Comparing methods with experiment: volume

Cs2NaFe(CN)6 (P21/c): calculated: r2SCAN 19.63 Å³/atom | expt.: 19.83 Å³/atom (diffraction)
C5H6Cl2HgI2N2 (P-1): calculated: r²SCAN+rVV10 16.42 Å³/atom | expt.: 16.75 Å³/atom (150 K, diffraction)
YPt2 (Fd-3m): calculated: PBEsol 18.25 Å³/atom; LDA 17.8 Å³/atom; PET-MAD-S 1.6 (machine-learned potential) 18.57 Å³/atom | expt.: 18.34 Å³/atom (diffraction)
La4FeSb2S10 (Pbcm): calculated: HSE06 22.61 Å³/atom; PBE 22.64 Å³/atom; PBE0 22.63 Å³/atom | expt.: 22.43 Å³/atom (293 K, diffraction)